DFT results

ZnTe (F-43m) by PET-OMAD-S (machine-learned potential) → mean atomic volume 28.0 Å³ per atom [experiment: volume = 28.08 Å³/atom (diffraction)]
AlCo3 (P-6m2) by DFT (PBE) → mean atomic volume 11.6 Å³ per atom
ScInNP (P3m1) by DFT (PBE) → mean atomic volume 19.8 Å³ per atom
NiCo2RuSi8 (Pmmm) by MACE-MPA-0 (machine-learned potential) → mean atomic volume 13.6 Å³ per atom
SnGeSiS6 (Cc), -1% (001) biaxial strain by DFT (r2SCAN) → mean atomic volume 24.3 Å³ per atom
GeSiAs2Cl2 (C2), +1.5% (001) biaxial strain by PBE+D3(BJ) → mean atomic volume 29.7 Å³ per atom
CdMgS2 (R3m), -2% (0001) biaxial strain by DFT (PBE) → mean atomic volume 23.9 Å³ per atom
Ga3PAs2 (Cm) by revPBE → mean atomic volume 23.5 Å³ per atom
AgRu3 (Pm-3m) by PET-OMat-S (machine-learned potential) → mean atomic volume 14.6 Å³ per atom
CdAg (Fd-3m) by DFT (PBEsol) → mean atomic volume 18.2 Å³ per atom [experiment: CdAg (Pm-3m): volume = 18.46 Å³/atom (diffraction)]
ZnSiO3 (zinc metasilicate) (Ibam), input structure in space group C2/c by rigid-ion Morse (force field) → mean atomic volume 14.1 Å³ per atom [experiment: ZnSiO3 (C2/c): volume = 11.05 Å³/atom (diffraction)]
monoclinic scandium sesquioxide by rigid-ion Morse (force field) → mean atomic volume 11.6 Å³ per atom [experiment: Sc2O3 (Ia-3): volume = 11.80 Å³/atom (diffraction)]
elpasolite CrNaRb2F6 by DFT (PBE) → mean atomic volume 15.7 Å³ per atom [experiment: volume = 14.91 Å³/atom (diffraction)]
TbTiFe11 (Imm2) by DFT (PBE) → mean atomic volume 13.0 Å³ per atom
ZnPdSrGe2 (I-4m2), +1.5% uniaxial deformation along [100] by PET-OMat-S (machine-learned potential) → mean atomic volume 20.5 Å³ per atom
Cd3Pd (Pm-3m), -3% uniaxial deformation along [001] by PET-OMAD-S (machine-learned potential) → mean atomic volume 18.0 Å³ per atom